Task: estimate the r2SCAN result for Lu3Ru2Zn4 (C2/m).
Answer: density 10.17 g/cm³, mean distance to the nearest neighbour 2.673 Å, lattice constant a 10.11 Å, lattice constant b 4.213 Å, lattice constant c 8.614 Å and β of the conventional cell 118.3 °

Q: What does PET-OMAD-S (machine-learned potential) give for Ag2HgGeSe2Te2 (P1)?
A: The volume is 28 Å³ per atom.

Task: estimate the r2SCAN result for orthorhombic La2YBiO4Te2 (Amm2, No. 38) (uniaxially strained by -2% along [010]).
Answer: hole mass (harmonic mean over directions) 0.614 m_e, energy relative to the unstrained cell 3.719 meV/atom and uniaxial stress, positive in tension -2.748 GPa

Task: estimate the HSE06 result for orthorhombic HfTiNi (Pnma, No. 62) (remark: doubtful: the average over energy may be far from the value at the Fermi level itself, and can even change the other way).
Answer: density of states within about 0.4 eV of the Fermi level 0.429 states/eV per atom

Q: What does PBEsol give for monoclinic Ba3IrO6 (C2/m, No. 12) ((010)-plane biaxial strain: +2.4%, cell clamped out of plane) (remark: doubtful: two programs disagree under PBEsol)?
A: The net magnetic moment is 0.3 μB per atom.

Task: estimate the HSE06+BSE result for tetragonal ZnAc2O4 (I4/mmm, No. 139) ((001) in-plane biaxial strain of +1%).
Answer: binding energy of the lowest direct exciton 0.367 eV and refractive index at 589 nm with excitons 2.104

Q: What does PET-OMat-S (machine-learned potential) give for tetragonal Mn3Ru3Pt2Ni2 (P4mm, No. 99) (remark: not the ground state)?
A: The volume is 14 Å³ per atom.

Task: estimate the PET-OMAD-S (machine-learned potential) result for hexagonal Ta12AlSi5C6 (P-62m, No. 189).
Answer: formation energy -0.6 eV per atom

Task: estimate the MACE-MPA-0+D3(BJ) (machine-learned potential) result for CTe2 (R-3c) (remark: doubtful: it relaxed to a cell whose proportions differ from the given one's by over 8%).
Answer: volume 34 Å³ per atom

Q: What does PBEsol+U give for perovskite FeTiO3 (Pnma) (remark: not the ground state)?
A: The largest spin moment on one atom is 3.670 μB.
When FeTiO3 (ilmenite, R-3) is measured, the ordered moment is 4 μB (for Fe).

Q: What does PBEsol give for cubic Cs3SO4F (P-43m, No. 215)?
A: The bulk modulus is 27 GPa.

Q: What does HSE06+D3(BJ) give for monoclinic C6H8N2O2 (P2_1/c, No. 14) (remark: without LO-TO splitting)?
A: The highest zone-center phonon frequency is 3218 cm⁻¹.

Q: What does PET-OMat-S (machine-learned potential) give for trigonal Tl2LiMnH6 (P-3m1, No. 164) (remark: doubtful: it relaxed to a cell whose proportions differ from the given one's by over 8%)?
A: The volume is 14 Å³ per atom.

Task: estimate the SG4 result for Cu2ZnSnS4 (I-4).
Answer: volume 19 Å³ per atom
As measured, it has a volume of 20.02 Å³/atom (293 K, diffraction).

Q: What does r2SCAN give for orthorhombic In2Se (Pnnm, No. 58) (at a pressure of 4 GPa)?
A: The volume is 26 Å³ per atom.

Q: What does EAM (force field) give for orthorhombic CuAg (Pmma, No. 51)?
A: The shear modulus (Hill average) is 28.54 GPa, the Young's modulus (Hill average) is 79.02 GPa, the Poisson's ratio (Hill average) is 0.385, the longitudinal speed of sound in a polycrystal is 3.992 km/s, the transverse speed of sound in a polycrystal is 1.729 km/s and the elastic Debye temperature is 236.2 K.